[r2SCAN] tetragonal MgSr₂Ge₂O₇ (space group P4̄2₁m): mean atomic volume = 14.8 Å³ per atom
[r2SCAN+rVV10] rhombohedral Li₂ZrCl₆ (lithium zirconium chloride) (space group R3̄): mean atomic volume = 22.3 Å³ per atom
[BEEF-vdW] hexagonal Al₄HoPr (space group P6/mmm): mean atomic volume = 21.9 Å³ per atom
[HSE06+D3] SrGa2Se4 (space group Cccm): mean atomic volume = 25.4 Å³ per atom
[r2SCAN] hexagonal Hf₄NaP₅ (space group P6₃/mmc): mean atomic volume = 19.2 Å³ per atom
[r2SCAN] tetragonal CuNi₅Ge₂ (space group P4/mmm): mean atomic volume = 11.2 Å³ per atom
[r2SCAN] rhombohedral BiAg₂SbO₆ (space group R3): mean atomic volume = 14.3 Å³ per atom
[r2SCAN] orthorhombic In₂O₃ (indium(III) oxide) (space group Pbcn): mean atomic volume = 12.3 Å³ per atom [lab value: In2O3 (R-3c): volume = 12.61 Å³/atom (diffraction)]
[r2SCAN+D4] alpha-zirconium nitride iodide: mean atomic volume = 24.6 Å³ per atom
[r2SCAN+rVV10] rhombohedral MoO₃ (molybdenum(VI) oxide) (space group R3c): mean atomic volume = 12.8 Å³ per atom [lab value: MoO3 (Pnma): volume = 12.69 Å³/atom (diffraction)]
[r2SCAN] NaHf4Tc3Pd2 (space group P4/mmm): mean atomic volume = 17.7 Å³ per atom
[r2SCAN] tetragonal InLa (space group I4/mmm): mean atomic volume = 30.5 Å³ per atom
[vdW-DF3-opt2] rhombohedral Pb₂ZnB₂O₆ (space group R3̄): mean atomic volume = 14.3 Å³ per atom
[r2SCAN] monoclinic AlK₃O₃ (space group C2/m): mean atomic volume = 17.1 Å³ per atom
[r2SCAN+rVV10] Ba5Al4Si4H6 (space group R3m): mean atomic volume = 20.7 Å³ per atom
[HSE06+D3] monoclinic ordered ZnPSe₀.₅S₂.₅ (space group C2/m): mean atomic volume = 19.5 Å³ per atom
[PBE] orthorhombic RhCe (space group Cmcm): mean atomic volume = 22.0 Å³ per atom
[r2SCAN+rVV10] PtHg (space group R-3m): mean atomic volume = 17.8 Å³ per atom [lab value: PtHg (P4/mmm): volume = 16.88 Å³/atom (diffraction)]
[r2SCAN] C15 Ni₂Pu: mean atomic volume = 14.9 Å³ per atom [lab value: volume = 15.29 Å³/atom (diffraction)]
[PBE] PdAsTe (space group P213): mean atomic volume = 21.9 Å³ per atom
[r2SCAN] IrGa3 (space group Cmcm): mean atomic volume = 17.1 Å³ per atom
[r2SCAN] tetragonal Cu₃Eu₂P₄ (space group P4̄m2): mean atomic volume = 17.1 Å³ per atom
[r2SCAN+rVV10] Cd2I3 (space group P-3m1): mean atomic volume = 36.3 Å³ per atom
[r2SCAN] orthorhombic PaON (space group Pnma): mean atomic volume = 12.6 Å³ per atom